{"compound": "TeAs2", "space_group": "P-3m1", "system": "P = 0.5 GPa", "method": "r2SCAN+D3(BJ)", "volume [Å³/atom]": 24}
{"compound": "K4OBr2", "space_group": "I4/mmm", "system": "+2% uniaxial strain along [110]", "method": "vdW-DF-cx", "volume [Å³/atom]": 32, "experimental value": "unstrained K4OBr2 (I4/mmm): volume = 31.25 Å³/atom (diffraction)"}
{"compound": "CaHgGe", "space_group": "Pnma", "method": "PET-MAD-S 1.6 (machine-learned potential)", "volume [Å³/atom]": 23}
{"compound": "Mg-Pt-Pd-Cu compound Mg4Pt2PdCu", "space_group": "R-3m", "method": "SOGGA11", "volume [Å³/atom]": 16}
{"compound": "SnSb2O6", "space_group": "C2/c", "method": "r2SCAN+rVV10", "volume [Å³/atom]": 13}
{"compound": "tetrataenite (FeNi)", "method": "MEAM (force field)", "volume [Å³/atom]": 12, "experimental value": "volume = 11.49 Å³/atom (diffraction)"}
{"compound": "Re-W-Cr compound ReWCr10", "space_group": "P-1", "system": "+3% (001) biaxial strain", "method": "PET-OMat-S (machine-learned potential)", "volume [Å³/atom]": 13}
{"compound": "tantalum chromium aluminum carbide (Ta3CrAl2C2)", "space_group": "P3m1", "system": "+3% (0001) biaxial strain", "method": "PBEsol", "volume [Å³/atom]": 14}
{"compound": "Sc-Mn-Cu-In compound Sc2MnCuIn4", "space_group": "Amm2", "method": "PBEsol", "volume [Å³/atom]": 20}
{"compound": "Ca2Al3GaSe8", "space_group": "Pm", "method": "PBEsol", "volume [Å³/atom]": 24}
{"compound": "yttrium iron oxide (Y2FeO4)", "space_group": "I4/mmm", "system": "P = 2 GPa", "method": "r²SCAN", "volume [Å³/atom]": 12}
{"compound": "Ta-Pt-Pb compound TaPt6Pb", "space_group": "Cmmm", "system": "Cmmm ordering", "method": "r²SCAN", "volume [Å³/atom]": 16}
{"compound": "W-Co-Ni-Rh compound W2Co2NiRh", "space_group": "C2", "system": "+0.8% (001) biaxial strain", "method": "PBEsol", "volume [Å³/atom]": 13}
{"compound": "PbMgSSe", "space_group": "R3m", "system": "+2.4% [0001] uniaxial strain", "method": "PBEsol", "volume [Å³/atom]": 23}
{"compound": "Zn4TeSSe2", "space_group": "P1", "method": "Stillinger-Weber (force field)", "volume [Å³/atom]": 24}
{"compound": "V-Rh-Pt compound V2RhPt", "space_group": "P4/mmm", "method": "PBEsol", "volume [Å³/atom]": 13}